When LaNi2Ge2 (space group I4/mmm, #139) is calculated with WC, the density of states within about 0.2 eV of the Fermi level is 0.798 states/eV per atom.
We ran GFN1-xTB (tight binding) on Mo2S3Se (space group P2_1/m, #11) (+2.4% biaxial strain parallel to (001), zero out-of-plane strain) (remark: doubtful: it relaxed to a cell whose proportions differ from the given one's by over 8%) and found that its energy relative to the unstrained cell is 11.54 meV/atom and its mean in-plane stress, positive in tension is 3.980 GPa.
When tetragonal hafnium dioxide (under biaxial strain of +3% in the (001) plane) is calculated with PBEsol (remark: without LO-TO splitting), the highest zone-center phonon frequency is 645 cm-1. Measurements on unstrained HfO2 (P21/c) find a highest zone-centre phonon of 773 cm⁻¹ (Raman scattering).
We ran MACE-MPA-0 (machine-learned potential) on ScGaO3 (space group P6_3/mmc, #194) ([0001] axis strained uniaxially by +1%) and found that its volume is 11.4 Å³/atom.
When PbSi5 (space group C2/m) is calculated with PBEsol, the mean distance from the Pb site to its 4 nearest neighbours is 2.623 Å.
We ran PBE+D3 on thortveitite-type indium germanate and found that its hole mass (harmonic mean over directions) is 1.232 m_e.
When HfVB2 (space group Pmn2_1, #31) ([001], [010] shear strain component = +0.75%) is calculated with LDA, the density of states within about 0.2 eV of the Fermi level is 0.414 states/eV per atom.
When MnBN2 (space group P-6m2, #187) is calculated with LDA, the density of states at the Fermi level is 0.158 states/eV per atom and the mean Fermi velocity is 0.824 10⁵ m/s.
When CuPt7 (space group Fm-3m) (+1% uniaxial strain along [110]) is calculated with PBEsol, the computed band gap is 0.00 eV.
When silicon dioxide (space group P1, #1) (under biaxial strain of +0.5% in the (001) plane) is calculated with Vashishta (force field), the energy relative to the unstrained cell is 0.135 meV/atom and the mean in-plane stress, positive in tension is 0.258 GPa.
We ran MACE-MPA-0 (machine-learned potential) on β-cobalt aluminide ([111] axis strained uniaxially by -1%) and found that its lowest optical phonon at the zone centre (negative if imaginary) is 289.2 cm⁻¹.
When ScGa3O6 (space group Cm) is calculated with PBEsol, the formation energy is -2.37 eV/atom.
When NbWMo2S8 (space group P-6m2) is calculated with LDA (remark: doubtful), the density of states within about 0.4 eV of the Fermi level is 0.192 states/eV per atom.
When Li2MnNiO3 (space group P2_12_12_1, #19) is calculated with PBE+U, the volume is 10.8 Å³/atom.
We ran MACE-MPA-0 (machine-learned potential) on MgCdZn2O4 (space group P3m1, #156) (under biaxial strain of +2% in the (11-20) plane) and found that its volume is 13.7 Å³/atom.
When K4LiInF8 (space group C2/m, #12) is calculated with PET-MAD-S 1.6 (machine-learned potential), the volume is 16.2 Å³/atom.
We ran PBE on ZrMoS4 (space group P-6m2, #187) (remark: doubtful: it includes the strain energy of another functional's geometry) and found that its formation energy is -1.05 eV/atom.
When rock-salt CrN (space group Fm-3m) is calculated with PBEsol+SOC (remark: not the ground state), the computed band gap is 0.00 eV.
When CaMg2Sb2 (space group P-3m1) is calculated with PBEsol (remark: without LO-TO splitting), the highest zone-center phonon frequency is 244 cm-1.
When LiAg3Rh2O6 (space group C2/m, #12) ([001] axis strained uniaxially by +4.5%) is calculated with PBE (remark: doubtful: the smearing may have much effect on the result), the net magnetic moment is 0.17 μB/atom.
We ran LDA on TlPbI2Br (space group P2_1/m, #11) and found that its hole mass (harmonic mean over directions) is 0.329 m_e.
When magnesium telluride (space group P6_3/mmc, #194) (at 2 GPa) is calculated with GW (G0W0@PBE), the computed smallest direct gap is 1.664 eV. In the lab, MgTe (F-43m) at ambient pressure shows a band gap of 3.67 eV (2 K).
When cubic lanthanum aluminum oxide (under biaxial strain of +1.6% in the (001) plane) is calculated with PBE (remark: without LO-TO splitting), the highest zone-center phonon frequency is 690 cm-1.
We ran HSE06@PBE on an atomically thin sheet of bismuth trisulfide (same cell size and shape as Bi2Se3) and found that its computed band gap is 1.41 eV.